Crystal, Space group, Functional, Result, observed
MgRhGa, P6̄2m, r²SCAN, ε2^inter(0.5 eV) 78; ε2^inter(0.75 eV) 57; ε2^inter(1 eV) 31; ε2^inter(1.25 eV) 35; ε2^inter(1.5 eV) 28; ε2^inter(2 eV) 18, -
Sr₂AuScO₆, Fm3̄m, r²SCAN, ΔHf -2.31 eV per atom, -
hafnium iodide (HfI₄), C2/c, r2SCAN+rVV10, mean atomic volume 40.3 Å³ per atom, volume = 40.23 Å³/atom (diffraction)
Sr₂MgIr₄Sn₃, P4̄m2, r²SCAN, real permittivity ε′ at 633 nm -1.9; imaginary relative permittivity (2nk) at 633 nm 19, -
NaCN2H, Pbcm, r²SCAN, principal component of the electric field gradient at the hydrogen site 3.63 ×10²¹ V/m²; hydrogen electric field gradient (EFG) asymmetry parameter 0.08; absolute value of the nuclear quadrupole coupling constant of hydrogen 0.251 MHz; highest ν_NQR(H) 0.193 MHz, -
LaY₂GaC, P4/mmm, r²SCAN, solar-weighted absorptance of an optically thick sample 51 %; visible light transmittance of a 10 nm film 26 %; hyperbolic bandwidth 0.00 eV; mean imaginary dielectric constant ε₂ due to interband transitions at wavelengths of 800 to 2500 nm 20, -
KTl, P63/mmc, r²SCAN, shortest Tl–Tl distance 3.10 Å; K–Tl nearest-neighbor distance 3.68 Å, -
Ce₃AmV₄O₁₆, P4̄m2, r2SCAN+U, net magnetization 0.38 μB per atom, -
CuCrSnSe₄, Imma, r2SCAN shifted to the HSE06 gap, calculated E_onset − Eg 0.12 eV; direct absorption onset at α = 10 μm⁻¹ 1.76 eV; direct absorption coefficient at 589 nm 23 per μm; ideal solar cell efficiency for a 0.5 μm thick absorber with direct absorption only 16.0 %, -
MnCo2Pt9, P4/mmm, r²SCAN, net magnetization 0.90 μB per atom, -
Heusler Ru₂TiAl, -, r²SCAN, bulk elastic modulus 226 GPa, -
RbCr(C₂O₄)₂·2H₂O, C2/m, r2SCAN+U shifted to the HSE06 gap, direct absorption onset at α = 1 μm⁻¹ 5.30 eV; calculated E_onset − Eg 0.31 eV; direct absorption onset at α = 10 μm⁻¹ 5.54 eV; direct absorption coefficient at 589 nm 0.00 per μm; ideal solar cell efficiency for a 0.5 μm thick absorber with direct absorption only 0.0 %, -
Ce3Br7Cl, P3m1, HSE06, calculated bandgap energy 0.00 eV, -
K8CaSe6, I-42m, r2SCAN+rVV10, absolute value of the nuclear quadrupole coupling constant of calcium 3.05 MHz; highest ν_NQR(Ca) 0.654 MHz, -
LiPbAs, R3̄m, r2SCAN+rVV10, Li–As nearest-neighbor distance 2.63 Å; Pb–As nearest-neighbor distance 2.87 Å, -
Sr4InGa2, R-3m, r²SCAN, 450 nm reflectance 61 %; 550 nm reflectance 60 %; 633 nm reflectance 57 %; 650 nm reflectance 57 %, -